compound; space group; method; volume [Å³/atom]; experimental value
orthorhombic NbGe; Pnma, orthorhombic; r²SCAN; 16.7; -
orthorhombic LiMnO2; Pmmn, orthorhombic; HSE; 9.2; volume = 9.17 Å³/atom (diffraction)
tetragonal TlAlF4; P4/mbm, tetragonal; r2SCAN+rVV10; 13.4; TlAlF4 (P4/mmm): volume = 14.36 Å³/atom (diffraction)
LiInSiO4; Pnma; r²SCAN; 11.0; volume = 11.02 Å³/atom (293 K, diffraction)
tetragonal NaAg3Ga20S32; I-42m, tetragonal; HSE; 22.4; -
cubic Cd12Zn3SnSe16; I-43m, cubic; HSEsol; 27.3; -
cubic La3SnC; Pm-3m, cubic; r2SCAN+rVV10; 28.1; -
La2ZnIrO6; P21/c; r²SCAN; 12.6; -
rhombohedral Ba5La3Te8; R-3m, rhombohedral; r²SCAN; 39.5; -
PdRhO2; R-3m; r²SCAN; 12.0; -
Nb3Al; Cmcm; r²SCAN; 17.4; -
tetragonal ScIn; P4/mmm, tetragonal; r2SCAN+rVV10; 22.0; -
cubic AcMnO3; Pm-3m, cubic; r²SCAN; 12.4; -
tetragonal TiWCu; P4/nmm, tetragonal; r²SCAN; 14.6; -
cubic TaRh31; Pm-3m, cubic; r²SCAN; 13.8; -
AgAl5Se8; P-42m; r2SCAN+rVV10; 24.5; -
orthorhombic RbMoSbO6; Ima2, orthorhombic; HSE; 15.5; -
tetragonal Sr3Sc2O6; I4/mmm, tetragonal; r2SCAN+rVV10; 14.9; -
monoclinic CBrF3; P21/c, monoclinic; r2SCAN+rVV10; 16.8; volume = 17.63 Å³/atom (2 K, diffraction)
DyPtIn; P-62m; r²SCAN; 21.5; volume = 21.29 Å³/atom (diffraction)
orthorhombic Ag2CuPS4; Pmn21, orthorhombic; HSE; 20.3; -
monoclinic Ba2Cu2HfS5; C2/m, monoclinic; r²SCAN; 22.2; -
monoclinic Sc2AlN; C2/c, monoclinic; r²SCAN; 16.1; -
Ir2ZnAl; P4/mmm; r²SCAN; 13.4; -